With DFT-PBEsol, we obtain for titania-II a static dielectric constant of 65.9. In experiments on TiO2 (rutile, P42/mnm), the static permittivity is 104.
With DFT (LDA), we obtain for zinc-blende boron nitride (at 4.5 GPa) a static dielectric constant of 6.7. In the lab, BN (F-43m) at ambient pressure shows a static permittivity of 6.8.
With DFT-PBEsol, we obtain for rock-salt AgCl [Fm-3m] (started as P21/m) a static dielectric constant of 12.2. In the lab, it shows a static permittivity of 11.1.
Calculations on antifluorite sodium sulphide [Fm-3m] with DFT-PBE yield a static dielectric constant of 7.0. As measured, it has a static permittivity of 5.
With DFT-PBEsol, we obtain for 2H-cuprous aluminate (+2.4% equibiaxial strain in (0001), other strain components zero) a static dielectric constant of 9.6. Experimentally, unstrained CuAlO2 (R-3m) has a static permittivity of 5.5 (single crystal, along c, polarized infrared reflectance).
Calculations on AgNaClBr [R3m] (+3% equibiaxial strain in (0001), other strain components zero) with DFT-PBE yield a static dielectric constant of 15.9.
Calculations on Al2PAs [P-4m2] with DFT-PBE yield a static dielectric constant of 11.0.
With r2SCAN+D3(BJ), we obtain for rhombohedral tungsten disulphide ((0001) in-plane biaxial strain of -0.75%) a static dielectric constant of 10.7.
With PBE+D3(BJ), we obtain for WSSe [Pm] (-3.6% biaxial strain in the (001) plane) (remark: doubtful) a static dielectric constant of 12.7.
With DFT-PBEsol, we obtain for HfGe4SiN8 [R3m] a static dielectric constant of 16.7.
Calculations on cubic strontium chloride with DFT-PBE yield a static dielectric constant of 8.4. Experimentally, SrCl2 (Fm-3m) has a static permittivity of 9.2 (at 3.75 MHz).
Calculations on orthorhombic magnesium germanium nitride [Pna2_1] (-2.25% equibiaxial strain in (001), other strain components zero) with DFT-PBE yield a static dielectric constant of 8.8.
Calculations on insoluble anhydrite (calcium sulphate) (-2.4% equibiaxial strain in (001), other strain components zero) with DFT-PBEsol yield a static dielectric constant of 6.5. Experimentally, unstrained CaSO4 (anhydrite, Cmcm) has a static permittivity of 6.35 (at GHz frequency).
Calculations on ordered Ga0.5Al0.5N [P3m1] (+1% uniaxial strain parallel to [11-20]) with DFT-PBEsol yield a static dielectric constant of 9.5.
Calculations on SrLaAlO4 (SLAO) [I4mm] with DFT-PBEsol yield a static dielectric constant of 20.8. Experiment gives SrLaAlO4 (tetragonal, K2NiF4 type, I4/mmm) a static permittivity of 16.7 (one of two listed values).
With DFT-PBEsol, we obtain for HfSiC2 [P3m1] (remark: doubtful) a static dielectric constant of 19.4.